At the rVV10 level, thiospinel Cr2MnS4 shows a spin moment of Mn of 3.81 μB and a spin moment of Cr of 2.50 μB. Experiment gives Cr2MnS4 (Fd-3m) an ordered moment of 4.7 μB (powder, for Mn, 4.2 K, neutron diffraction) and an ordered moment of 3 μB (powder, for Cr, 4.2 K, neutron diffraction).